Calculated properties

Task: estimate the DFT-r2SCAN result for Sc₂Cr₂CSi₂ (No. 12) (+3% uniaxial strain along [001]).
Answer: electronic density of states near the Fermi level (within about 0.2 eV) 0.351 states/eV per atom, elastic strain energy 6.478 meV/atom and uniaxial stress (tension positive) 4.870 GPa

Q: What does DD-RSH-CAM give for LaInGeN₂O₂ (No. 156)?
A: The computed bandgap energy is 2.19 eV.

Task: estimate the PET-OMat-S (machine-learned potential) result for Sc₆CrIr₅ (No. 71) (at 6 GPa).
Answer: cell volume per atom 16.3 Å^3/atom

Q: What does DFT-HSE06 give for Ga₂Al₂As₃Sb (No. 156)?
A: The bulk modulus K is 68 GPa.

Task: estimate the r2SCAN+D3(BJ) result for Sn₂PtS₃Se₃ (No. 156) (at 4.5 GPa).
Answer: computed smallest direct gap 1.416 eV

Q: What does DFT-HSE06 give for AgInTe₂ (No. 122)?
A: The computed bandgap energy is 0.98 eV.
Experiment gives it a band gap of 0.96 eV.

Task: estimate the r2SCAN+rVV10 result for SnBr2 (P-3m1).
Answer: E_form -0.99 eV per atom
Experimentally, SnBr2 (Pnma) has a formation enthalpy of -63.6 kcal/mol (single crystal, 298 K).

Task: estimate the vdW-DF2 result for C2H7N3S2 (P-1).
Answer: average electron effective mass 1.67 m_0